DFT results

Ag8RhV7F48 (space group R-3); r2SCANh; volume 14.1 Å³ per atom
CsHf2I9 (space group P2/c, no. 13); r2SCAN+rVV10; formation energy -1.18 eV per atom
AgCd2GaSe4 (space group Cm, no. 8); evGW0; calculated band gap 0.63 eV [experimental value: AgCd2GaSe4 (Pmn21): band gap = 1.7 eV (293 K, optical absorption edge)]
ScRhZn (space group Cmcm), (130) surface; r2SCAN meta-GGA; surface energy 1.35 J/m²
MoFe2B4 (space group Immm), (112) surface; r2SCAN meta-GGA (remark: on (112), next to B and Fe); barrier to splitting gaseous N2 in r2SCAN 1.53 eV
Na2Ti3O7 (space group P21/m); r2SCAN+rVV10; net magnetic moment 0.00 μB per atom
alpha-W; r2SCAN meta-GGA; density 19.19 g/cm³; cohesive energy 7.97 eV/atom; states at Fermi level 0.375 per eV per atom [experimental value: density = 19.3 g/cm³ (cubic), cohesive energy = 8.66 eV per atom (at 0 K)]
Sr2LaTa3O11 (space group Immm, no. 71); the study of doping limits (r2SCAN, against HSE06's band edges); n-type doping limit below the conduction-band bottom 0.70 eV